Calculated properties

Calculations on Al2GaN3 (space group Cm) (temperature: 300, grain: 100) with Boltzmann equation in r2SCAN yield an orientation-averaged phonon thermal conductivity at 300 K from r²SCAN Boltzmann transport calculations of 129.13 W/m-K, a worst-direction phonon thermal conductivity kph at 300 K (Boltzmann transport, r2SCAN) of 105.73 W/m-K, a lattice thermal conductivity anisotropy ratio κ_max/κ_min at 300 K (BTE, r2SCAN) of 1.48, a r2SCAN BTE mode-averaged phonon linewidth normalized by frequency at 300 K of 0.30 %, a proportion of κL due to wave-like phonon tunnelling at 300 K (Boltzmann equation, r2SCAN) of 0.00 % and a r2SCAN-BTE mean phonon thermal conductivity κph at 300 K with 100 nm grains of 33.80 W/m-K.
Calculations on Cu2S2SiTe2Zn (space group Fmm2) (temperature: 300) with Boltzmann equation in r2SCAN yield an orientation-averaged phonon thermal conductivity at 300 K from r²SCAN Boltzmann transport calculations of 4.88 W/m-K, a lowest directional κL at 300 K (r2SCAN) of 4.33 W/m-K, a lattice thermal conductivity anisotropy κ_max/κ_min at 300 K (r2SCAN) of 1.26, a mean relative phonon linewidth at 300 K (r2SCAN) of 2.8 % and a proportion of κL due to wave-like phonon tunnelling at 300 K (Boltzmann equation, r2SCAN) of 1.81 %.
With Boltzmann equation in r2SCAN, we obtain for russellite Bi2O6W (temperature: 300) an orientation-averaged phonon thermal conductivity at 300 K from r²SCAN Boltzmann transport calculations of 1.96 W/m-K, a worst-direction phonon thermal conductivity kph at 300 K (Boltzmann transport, r2SCAN) of 1.22 W/m-K, a lattice thermal conductivity anisotropy ratio κ_max/κ_min at 300 K (BTE, r2SCAN) of 1.96, a r2SCAN BTE mode-averaged phonon linewidth normalized by frequency at 300 K of 4.11 % and a proportion of κL due to wave-like phonon tunnelling at 300 K (Boltzmann equation, r2SCAN) of 30.15 %.
With Boltzmann equation in r2SCAN, we obtain for La2Sn2O7 (space group Fd-3m) (temperature: 300) an orientation-averaged phonon thermal conductivity at 300 K from r²SCAN Boltzmann transport calculations of 7.36 W/m-K, a lowest directional κL at 300 K (r2SCAN) of 7.36 W/m-K, a lattice thermal conductivity anisotropy ratio κ_max/κ_min at 300 K (BTE, r2SCAN) of 1.00, a r2SCAN BTE mode-averaged phonon linewidth normalized by frequency at 300 K of 2.09 % and a proportion of κL due to wave-like phonon tunnelling at 300 K (Boltzmann equation, r2SCAN) of 5.78 %.
Calculations on In2NY4 (space group I4/mmm) (temperature: 300) with Boltzmann equation in r2SCAN (remark: without scattering by electrons; metallic, and in good metals electrons carry most of the heat; the lattice part leaves out scattering by electrons, so may be too high) yield an orientation-averaged phonon thermal conductivity at 300 K from r²SCAN Boltzmann transport calculations of 3.47 W/m-K, a lowest directional κL at 300 K (r2SCAN) of 1.26 W/m-K and a lattice thermal conductivity anisotropy κ_max/κ_min at 300 K (r2SCAN) of 3.64.
Calculations on Be2Te3Zn (space group Imm2) (temperature: 300) with Boltzmann equation in r2SCAN+rVV10 yield an orientation-averaged phonon thermal conductivity at 300 K from r²SCAN Boltzmann transport calculations of 21.58 W/m-K, a lattice thermal conductivity along the least conductive direction at 300 K (dispersion-corrected r2SCAN) of 19.02 W/m-K, a lattice thermal conductivity anisotropy κ_max/κ_min at 300 K (dispersion-corrected r2SCAN) of 1.34, a mean fractional phonon linewidth ⟨Γ/ω⟩ at T = 300 K from vdW-corrected r²SCAN of 0.5 % and a proportion of κL due to wave-like phonon tunnelling at 300 K (Boltzmann equation, r2SCAN) of 0.30 %.
Experimentally, TiNiSn (F-43m) has a thermal conductivity of 9 W/(m K) (half-Heusler, 298 K, total, approximate). Calculations on half-Heusler TiNiSn (space group F-43m) (temperature: 300, grain: 1) with Boltzmann equation in r2SCAN yield an orientation-averaged phonon thermal conductivity at 300 K from r²SCAN Boltzmann transport calculations of 17.69 W/m-K, a worst-direction phonon thermal conductivity kph at 300 K (Boltzmann transport, r2SCAN) of 17.69 W/m-K, a lattice thermal conductivity anisotropy ratio κ_max/κ_min at 300 K (BTE, r2SCAN) of 1.00, a r2SCAN BTE mode-averaged phonon linewidth normalized by frequency at 300 K of 0.57 %, a proportion of κL due to wave-like phonon tunnelling at 300 K (Boltzmann equation, r2SCAN) of 0.48 % and a r2SCAN-BTE mean phonon thermal conductivity κph at 300 K with 1 nm grains of 0.660 W/m-K.
Calculations on ILaNi (space group P-3m1) (temperature: 300) with Boltzmann equation in r2SCAN+rVV10 yield an orientation-averaged phonon thermal conductivity at 300 K from r²SCAN Boltzmann transport calculations of 2.30 W/m-K, a worst-direction phonon thermal conductivity kph at 300 K (Boltzmann transport, r2SCAN) of 0.62 W/m-K, a lattice thermal conductivity anisotropy κ_max/κ_min at 300 K (dispersion-corrected r2SCAN) of 5.03, a mean fractional phonon linewidth ⟨Γ/ω⟩ at T = 300 K from vdW-corrected r²SCAN of 2.3 % and a proportion of κL due to wave-like phonon tunnelling at 300 K (Boltzmann equation, r2SCAN) of 3.00 %.
With Boltzmann equation in r2SCAN, we obtain for BeSe4Zn3 (space group P-43m) (temperature: 300, grain: 1) an orientation-averaged phonon thermal conductivity at 300 K from r²SCAN Boltzmann transport calculations of 15.97 W/m-K, a worst-direction phonon thermal conductivity kph at 300 K (Boltzmann transport, r2SCAN) of 15.97 W/m-K, a lattice thermal conductivity anisotropy ratio κ_max/κ_min at 300 K (BTE, r2SCAN) of 1.00, a r2SCAN BTE mode-averaged phonon linewidth normalized by frequency at 300 K of 0.66 %, a proportion of κL due to wave-like phonon tunnelling at 300 K (Boltzmann equation, r2SCAN) of 0.94 % and a r2SCAN-BTE mean phonon thermal conductivity κph at 300 K with 1 nm grains of 0.566 W/m-K.
Calculations on AgGaTe3Zn (space group C222_1) (temperature: 300) with Boltzmann equation in r2SCAN+rVV10 yield an orientation-averaged phonon thermal conductivity at 300 K from r²SCAN Boltzmann transport calculations of 2.65 W/m-K, a worst-direction phonon thermal conductivity kph at 300 K (Boltzmann transport, r2SCAN) of 2.11 W/m-K, a lattice thermal conductivity anisotropy ratio κ_max/κ_min at 300 K (BTE, r2SCAN) of 1.40, a r2SCAN BTE mode-averaged phonon linewidth normalized by frequency at 300 K of 2.19 % and a proportion of κL due to wave-like phonon tunnelling at 300 K (Boltzmann equation, r2SCAN) of 4.36 %.
With Boltzmann equation in r2SCAN+rVV10, we obtain for GeSiTe3 (space group R-3) (temperature: 300) (remark: relaxed again to a c axis 10% shorter than its try's) an orientation-averaged phonon thermal conductivity at 300 K from r²SCAN Boltzmann transport calculations of 0.86 W/m-K, a lowest directional κL at 300 K (r2SCAN) of 0.44 W/m-K, a lattice thermal conductivity anisotropy κ_max/κ_min at 300 K (r2SCAN) of 2.41, a mean relative phonon linewidth at 300 K (r2SCAN) of 2.0 % and a proportion of κL due to wave-like phonon tunnelling at 300 K (Boltzmann equation, r2SCAN) of 8.00 %.
Calculations on C2Ho2Te (space group C2/m) (temperature: 300, grain: 20) with Boltzmann equation in r2SCAN (remark: without scattering by electrons; metallic, and in good metals electrons carry most of the heat; the lattice part leaves out scattering by electrons, so may be too high) yield an orientation-averaged phonon thermal conductivity at 300 K from r²SCAN Boltzmann transport calculations of 6.70 W/m-K, a worst-direction phonon thermal conductivity kph at 300 K (Boltzmann transport, r2SCAN) of 5.98 W/m-K, a lattice thermal conductivity anisotropy ratio κ_max/κ_min at 300 K (BTE, r2SCAN) of 1.26 and an average lattice thermal conductivity at 300 K for a grain size of 20 nm (r2SCAN) of 3.09 W/m-K.
With Boltzmann equation in r2SCAN, we obtain for Mg2Ge3O8 (space group C2/m) (temperature: 300) an orientation-averaged phonon thermal conductivity at 300 K from r²SCAN Boltzmann transport calculations of 22.74 W/m-K, a lowest directional κL at 300 K (r2SCAN) of 19.3 W/m-K, a lattice thermal conductivity anisotropy ratio κ_max/κ_min at 300 K (BTE, r2SCAN) of 1.43, a r2SCAN BTE mode-averaged phonon linewidth normalized by frequency at 300 K of 0.91 % and a proportion of κL due to wave-like phonon tunnelling at 300 K (Boltzmann equation, r2SCAN) of 1.73 %.
Calculations on Cu2GeS3TeZn (space group Cm) with Boltzmann equation in r2SCAN yield an orientation-averaged phonon thermal conductivity at 300 K from r²SCAN Boltzmann transport calculations of 6.49 W/m-K, a worst-direction phonon thermal conductivity kph at 300 K (Boltzmann transport, r2SCAN) of 5.82 W/m-K, a lattice thermal conductivity anisotropy ratio κ_max/κ_min at 300 K (BTE, r2SCAN) of 1.25, a r2SCAN BTE mode-averaged phonon linewidth normalized by frequency at 300 K of 2.70 % and a proportion of κL due to wave-like phonon tunnelling at 300 K (Boltzmann equation, r2SCAN) of 1.76 %.
Calculations on Ge5Te6 (space group Pm) (temperature: 300) with Boltzmann equation in r2SCAN+rVV10 (remark: without scattering by electrons; metallic, and in good metals electrons carry most of the heat; the lattice part leaves out scattering by electrons, so may be too high) yield an orientation-averaged phonon thermal conductivity at 300 K from r²SCAN Boltzmann transport calculations of 1.16 W/m-K, a lattice thermal conductivity along the least conductive direction at 300 K (dispersion-corrected r2SCAN) of 0.352 W/m-K and a lattice thermal conductivity anisotropy ratio κ_max/κ_min at 300 K (BTE, r2SCAN) of 5.28.
Calculations on In2O6SnZn (space group Ibca) (temperature: 300) with Boltzmann equation in r2SCAN yield an orientation-averaged phonon thermal conductivity at 300 K from r²SCAN Boltzmann transport calculations of 5.42 W/m-K, a lowest directional κL at 300 K (r2SCAN) of 5.31 W/m-K, a lattice thermal conductivity anisotropy κ_max/κ_min at 300 K (r2SCAN) of 1.05, a mean relative phonon linewidth at 300 K (r2SCAN) of 2.9 % and a proportion of κL due to wave-like phonon tunnelling at 300 K (Boltzmann equation, r2SCAN) of 14.37 %.
With Boltzmann equation in r2SCAN, we obtain for Ag2BeSnTe4 (space group I-4) (temperature: 300) an orientation-averaged phonon thermal conductivity at 300 K from r²SCAN Boltzmann transport calculations of 1.69 W/m-K, a worst-direction phonon thermal conductivity kph at 300 K (Boltzmann transport, r2SCAN) of 1.68 W/m-K, a lattice thermal conductivity anisotropy ratio κ_max/κ_min at 300 K (BTE, r2SCAN) of 1.01, a mean relative phonon linewidth at 300 K (r2SCAN) of 2.9 % and a relative coherence contribution to the lattice thermal conductivity at 300 K (r2SCAN) of 4.33 %.
Calculations on HgTe4Zn3 (space group I-42m) (temperature: 300) with Boltzmann equation in r2SCAN+rVV10 yield an orientation-averaged phonon thermal conductivity at 300 K from r²SCAN Boltzmann transport calculations of 2.83 W/m-K, a worst-direction phonon thermal conductivity kph at 300 K (Boltzmann transport, r2SCAN) of 2.54 W/m-K, a lattice thermal conductivity anisotropy ratio κ_max/κ_min at 300 K (BTE, r2SCAN) of 1.17, a r2SCAN BTE mode-averaged phonon linewidth normalized by frequency at 300 K of 1.77 % and a proportion of κL due to wave-like phonon tunnelling at 300 K (Boltzmann equation, r2SCAN) of 2.99 %.
Calculations on Be2MgSe3 (space group Cmc2_1) (temperature: 300) with Boltzmann equation in r2SCAN+rVV10 yield an orientation-averaged phonon thermal conductivity at 300 K from r²SCAN Boltzmann transport calculations of 19.65 W/m-K, a worst-direction phonon thermal conductivity kph at 300 K (Boltzmann transport, r2SCAN) of 18.11 W/m-K, a lattice thermal conductivity anisotropy ratio κ_max/κ_min at 300 K (BTE, r2SCAN) of 1.14, a r2SCAN BTE mode-averaged phonon linewidth normalized by frequency at 300 K of 0.56 % and a proportion of κL due to wave-like phonon tunnelling at 300 K (Boltzmann equation, r2SCAN) of 0.64 %.
With Boltzmann equation in r2SCAN, we obtain for N3SrW (space group P2_1/c) (temperature: 300) an orientation-averaged phonon thermal conductivity at 300 K from r²SCAN Boltzmann transport calculations of 3.41 W/m-K, a lowest directional κL at 300 K (r2SCAN) of 2.92 W/m-K, a lattice thermal conductivity anisotropy ratio κ_max/κ_min at 300 K (BTE, r2SCAN) of 1.48, a r2SCAN BTE mode-averaged phonon linewidth normalized by frequency at 300 K of 2.06 % and a proportion of κL due to wave-like phonon tunnelling at 300 K (Boltzmann equation, r2SCAN) of 7.36 %.
Calculations on GaAlAsP (space group Cc) (temperature: 300) with Boltzmann equation in r2SCAN yield an orientation-averaged phonon thermal conductivity at 300 K from r²SCAN Boltzmann transport calculations of 33.06 W/m-K, a worst-direction phonon thermal conductivity kph at 300 K (Boltzmann transport, r2SCAN) of 31.40 W/m-K, a lattice thermal conductivity anisotropy ratio κ_max/κ_min at 300 K (BTE, r2SCAN) of 1.10, a mean relative phonon linewidth at 300 K (r2SCAN) of 0.5 % and a proportion of κL due to wave-like phonon tunnelling at 300 K (Boltzmann equation, r2SCAN) of 0.22 %.
Calculations on Li2Se4SnZn (space group I-4) (temperature: 300) with Boltzmann equation in r2SCAN+rVV10 yield an orientation-averaged phonon thermal conductivity at 300 K from r²SCAN Boltzmann transport calculations of 6.80 W/m-K, a worst-direction phonon thermal conductivity kph at 300 K (Boltzmann transport, r2SCAN) of 6.17 W/m-K, a lattice thermal conductivity anisotropy ratio κ_max/κ_min at 300 K (BTE, r2SCAN) of 1.31, a mean fractional phonon linewidth ⟨Γ/ω⟩ at T = 300 K from vdW-corrected r²SCAN of 1.5 % and a proportion of κL due to wave-like phonon tunnelling at 300 K (Boltzmann equation, r2SCAN) of 0.99 %.
With Boltzmann equation in r2SCAN, we obtain for CuGaMg2Se4 (space group I-4) (temperature: 300, grain: 20) an orientation-averaged phonon thermal conductivity at 300 K from r²SCAN Boltzmann transport calculations of 6.48 W/m-K, a worst-direction phonon thermal conductivity kph at 300 K (Boltzmann transport, r2SCAN) of 6.44 W/m-K, a lattice thermal conductivity anisotropy ratio κ_max/κ_min at 300 K (BTE, r2SCAN) of 1.01, a r2SCAN BTE mode-averaged phonon linewidth normalized by frequency at 300 K of 1.40 %, a proportion of κL due to wave-like phonon tunnelling at 300 K (Boltzmann equation, r2SCAN) of 2.00 % and an average lattice thermal conductivity at 300 K for a grain size of 20 nm (r2SCAN) of 1.6 W/m-K.
With Boltzmann equation in r2SCAN, we obtain for AlCNSi (space group Pmc2_1) (temperature: 300, grain: 20) an orientation-averaged phonon thermal conductivity at 300 K from r²SCAN Boltzmann transport calculations of 214.54 W/m-K, a worst-direction phonon thermal conductivity kph at 300 K (Boltzmann transport, r2SCAN) of 198.04 W/m-K, a lattice thermal conductivity anisotropy ratio κ_max/κ_min at 300 K (BTE, r2SCAN) of 1.24, a r2SCAN BTE mode-averaged phonon linewidth normalized by frequency at 300 K of 0.21 %, a proportion of κL due to wave-like phonon tunnelling at 300 K (Boltzmann equation, r2SCAN) of 0.06 % and an average lattice thermal conductivity at 300 K for a grain size of 20 nm (r2SCAN) of 25.76 W/m-K.
Calculations on O4PbZr (space group P2/c) (temperature: 300) with Boltzmann equation in r2SCAN yield an orientation-averaged phonon thermal conductivity at 300 K from r²SCAN Boltzmann transport calculations of 8.70 W/m-K, a worst-direction phonon thermal conductivity kph at 300 K (Boltzmann transport, r2SCAN) of 6.74 W/m-K, a lattice thermal conductivity anisotropy ratio κ_max/κ_min at 300 K (BTE, r2SCAN) of 1.49, a mean relative phonon linewidth at 300 K (r2SCAN) of 1.8 % and a proportion of κL due to wave-like phonon tunnelling at 300 K (Boltzmann equation, r2SCAN) of 4.28 %.
Calculations on Ge3Te4 (space group C2/m) (temperature: 300) with Boltzmann equation in r2SCAN+rVV10 (remark: without scattering by electrons; metallic, and in good metals electrons carry most of the heat; the lattice part leaves out scattering by electrons, so may be too high) yield an orientation-averaged phonon thermal conductivity at 300 K from r²SCAN Boltzmann transport calculations of 1.33 W/m-K, a worst-direction phonon thermal conductivity kph at 300 K (Boltzmann transport, r2SCAN) of 0.58 W/m-K and a lattice thermal conductivity anisotropy ratio κ_max/κ_min at 300 K (BTE, r2SCAN) of 3.62.
Calculations on La2SeSn (space group R-3m) (temperature: 300) with Boltzmann equation in r2SCAN (remark: without scattering by electrons; metallic, and in good metals electrons carry most of the heat; the lattice part leaves out scattering by electrons, so may be too high) yield an orientation-averaged phonon thermal conductivity at 300 K from r²SCAN Boltzmann transport calculations of 7.45 W/m-K, a lowest directional κL at 300 K (r2SCAN) of 7.26 W/m-K and a lattice thermal conductivity anisotropy κ_max/κ_min at 300 K (r2SCAN) of 1.04.
Calculations on Cd4TeSe3 (space group I-42m) (temperature: 300) with Boltzmann equation in r2SCAN+rVV10 yield an orientation-averaged phonon thermal conductivity at 300 K from r²SCAN Boltzmann transport calculations of 3.86 W/m-K, a worst-direction phonon thermal conductivity kph at 300 K (Boltzmann transport, r2SCAN) of 3.84 W/m-K, a lattice thermal conductivity anisotropy ratio κ_max/κ_min at 300 K (BTE, r2SCAN) of 1.01, a r2SCAN BTE mode-averaged phonon linewidth normalized by frequency at 300 K of 2.94 % and a proportion of κL due to wave-like phonon tunnelling at 300 K (Boltzmann equation, r2SCAN) of 3.44 %.
Calculations on LaO6ScTe (space group P312) (temperature: 300, grain: 20) with Boltzmann equation in r2SCAN yield an orientation-averaged phonon thermal conductivity at 300 K from r²SCAN Boltzmann transport calculations of 6.33 W/m-K, a worst-direction phonon thermal conductivity kph at 300 K (Boltzmann transport, r2SCAN) of 5.77 W/m-K, a lattice thermal conductivity anisotropy ratio κ_max/κ_min at 300 K (BTE, r2SCAN) of 1.15, a r2SCAN BTE mode-averaged phonon linewidth normalized by frequency at 300 K of 1.30 %, a proportion of κL due to wave-like phonon tunnelling at 300 K (Boltzmann equation, r2SCAN) of 2.93 % and an average lattice thermal conductivity at 300 K for a grain size of 20 nm (r2SCAN) of 2.92 W/m-K.
With Boltzmann equation in r2SCAN, we obtain for Cd5STe4 (space group I-4) (temperature: 300) an orientation-averaged phonon thermal conductivity at 300 K from r²SCAN Boltzmann transport calculations of 4.10 W/m-K, a worst-direction phonon thermal conductivity kph at 300 K (Boltzmann transport, r2SCAN) of 3.73 W/m-K, a lattice thermal conductivity anisotropy ratio κ_max/κ_min at 300 K (BTE, r2SCAN) of 1.15, a r2SCAN BTE mode-averaged phonon linewidth normalized by frequency at 300 K of 2.37 % and a proportion of κL due to wave-like phonon tunnelling at 300 K (Boltzmann equation, r2SCAN) of 2.44 %.
Measurements on Si3N4 (P31c) find a thermal conductivity of 59 W/(m K) (300 K). Calculations on alpha-Si3N4 (space group P31c) (temperature: 300, grain: 1) with Boltzmann equation in r2SCAN yield an orientation-averaged phonon thermal conductivity at 300 K from r²SCAN Boltzmann transport calculations of 154.26 W/m-K, a worst-direction phonon thermal conductivity kph at 300 K (Boltzmann transport, r2SCAN) of 139.74 W/m-K, a lattice thermal conductivity anisotropy ratio κ_max/κ_min at 300 K (BTE, r2SCAN) of 1.31, a r2SCAN BTE mode-averaged phonon linewidth normalized by frequency at 300 K of 0.17 %, a proportion of κL due to wave-like phonon tunnelling at 300 K (Boltzmann equation, r2SCAN) of 0.37 % and a r2SCAN-BTE mean phonon thermal conductivity κph at 300 K with 1 nm grains of 2.09 W/m-K.
With Boltzmann equation in r2SCAN, we obtain for HgMgS4Zn2 (space group I-4) (temperature: 300, grain: 20) an orientation-averaged phonon thermal conductivity at 300 K from r²SCAN Boltzmann transport calculations of 3.25 W/m-K, a worst-direction phonon thermal conductivity kph at 300 K (Boltzmann transport, r2SCAN) of 3.10 W/m-K, a lattice thermal conductivity anisotropy ratio κ_max/κ_min at 300 K (BTE, r2SCAN) of 1.07, a r2SCAN BTE mode-averaged phonon linewidth normalized by frequency at 300 K of 1.92 %, a proportion of κL due to wave-like phonon tunnelling at 300 K (Boltzmann equation, r2SCAN) of 3.53 % and an average lattice thermal conductivity at 300 K for a grain size of 20 nm (r2SCAN) of 1.11 W/m-K.